Simulation summary

crystal	space group	system	functional	result	expt.
V$_{6}$RhPt	Pm-3	Co replacing Rh, on 1 of 4 sublattice sites	r²SCAN	unit-cell edge length a 4.750 Å; avg. dopant–NN distance (12 neighbors) 2.610 Å; lattice volume change on a per-atom basis -0.925 %	-
KBiSeTe	R3m	(11-20) face, 4.4 Å thick layer	GGA-PBEsol	surface energy per unit area 0.25 J/m²	-
SrSn2Te3	Immm	(100) surface, 9.1 Å film	HSEsol	electron affinity (EA) 3.08 eV	-
Cs2TaBr6	P-3m1	(0001) surface, 12.5 Å film	r2SCAN+SOC	near-Fermi-level density of states (DOS, window half-width ≈ 0.2 eV) 0.994 states/eV per atom	-
Ba2ZnSb2	Cmc21	-	r²SCAN	mean atomic volume 36.7 Å³/atom	Ba2ZnSb2 (Ibam): volume 35.37 Å³/atom (200 K, diffraction)
ordered Zr$_{0.5}$Ti$_{0.5}$NiGe	R3m	-	MACE-MPA-0 (machine-learned potential)	softest optical mode frequency at q = 0 (negative if unstable) 111.8 cm⁻¹	-
CsCl-type TiRu	-	-	LDA (VWN)	near-Fermi-level density of states (DOS, window half-width ≈ 0.4 eV) 0.313 states/eV per atom	-
CsKNiCl$_{5}$	Imm2	-	r2SCAN+rVV10	enthalpy of formation -1.60 eV per atom	-